First-principles data

| Compound | Space group | Case | Functional | Theoretical band-gap energy [eV] | observed |
|---|---|---|---|---|---|
| zinc-blende ZnSe | F-43m | - | GW (G₀W₀@PBE) | 2.36 | band gap 2.67 eV (zincblende) |
| ZrGeO4 | Cmmm | - | HSE06@PBE | 3.23 | - |
| GaAl4As5 | Cm | -2% uniaxial strain along [001] | DFT-PBEsol | 1.17 | - |
| beta-Si3N4 | - | -0.8% (10-10) biaxial strain | HSE06@PBE | 5.95 | unstrained Si3N4 (amorphous): band gap 5.0 eV (stoichiometric) |
| rutile HfO2 | P42/mnm | [100] axis strained by +3.6%, remaining dimensions unchanged | DFT-PBE | 3.93 | unstrained HfO2 (phase not stated): band gap 5.8 eV (approximate) |
| TlAlO2 | Fd-3m | - | HSE06@PBE | 3.56 | - |
| anatase-type SnO2 | - | - | DFT-r2SCAN | 2.29 | SnO2 (P42/mnm): band gap 3.7 eV (n-type) |
| AgLaOS | P3m1 | - | DFT-HSE06 | 1.07 | - |
| 2H-WSe2 | - | +4.5% shear, axes [1-100] and [0001] | B3PW91 | 1.78 | WSe2 (P63/mmc): band gap 1.2 eV (n-type) |
| SiGe | Ama2 | - | MS2 | 0.76 | Si0.5Ge0.5 (alloy, amorphous): optical gap 1.45 eV (film, hydrogenated a-Si,Ge:H, about 50 at.% Ge, glow discharge, Tauc plot) |
| rhombohedral YOF | R-3m | started as C2/m | HSE06@PBE | 6.79 | band gap 7.2 eV (powder) |
| PdPtSe4 | P2/m | in the unit cell of PtPdTe4 | DFT-PBE | 0.00 | - |